compound & space group & theory & result & measured \\
\hline
PuRu & Pm$\bar{3}$m, #221 & PET-OMat-S (machine-learned potential) & mean atomic volume 19.2 Å^3/atom & volume 19.03 Å³/atom (diffraction) \\
Ruddlesden–Popper Li$_{2}$SrNb$_{2}$O$_{7}$ & I4/mmm, #139 & PBEsol & m$_{h}$* (harmonic average over directions) 1.578 m_0 & - \\